compound; symmetry; case; method; remark; result; measured
alpha-Ta5Si3; I4/mcm; Pb substituting for Si (9-fold site), 16.7% Pb; r2SCAN; -; DOS near E_F (about ±0.4 eV) 0.368 states/eV per atom; -
Co2FeSi; Fm-3m; Sb substituting for Co, 1 in 16; r2SCAN; -; "DOS near E_F (about ±0.4 eV) 0.535 states/eV per atom; spin polarisation near the Fermi level -48.25 %; largest local magnetic moment (spin contribution) 3.158 μ_B"; -
Bi2CuO4; #139; (100) surface, 9.8 Å thick; r2SCAN; -; surface energy σ 0.7 J/m2; -
cubic perovskite BaZrO3; -; Hf_Ba center, 1 of 8 replaced; HSE06; doubtful: the moment doesn't fit the electron count, so bands are partly filled on this k-mesh; "computed largest energy gap near the Fermi level 3.679 eV; computed energy separation between the highest filled and lowest empty states 0.000 eV; net spin magnetic moment per cell 1 μ_B; largest local magnetic moment (spin contribution) 0.322 μ_B"; undoped BaZrO3 (Pm-3m): band gap 5.02 eV (powder, diffuse reflectance)
BeHgS2; I-42d; (110) surface, 7.7 Å film; r²SCAN+D3(BJ); -; CBM depth below vacuum 3.9 eV; -
Sr2CoMoO6; #87; -; PBEsol; -; mean atomic volume 12 A^3/atom; -
Ca2Sc2Sb2P; #139; neutral P_Sb center, 35-atom simulation cell; HSEsol; -; DOS near E_F (about ±0.4 eV) 0.436 states/eV per atom; -
SrHI; #129; Br_I center, with 25% bromine; HSE06+D3; -; "lattice parameter a 4.228 Å; lattice parameter c 8.687 Å; mean distance between the dopant and its 8 nearest neighbours 3.262 Å; change in average atomic volume -3.817 %"; -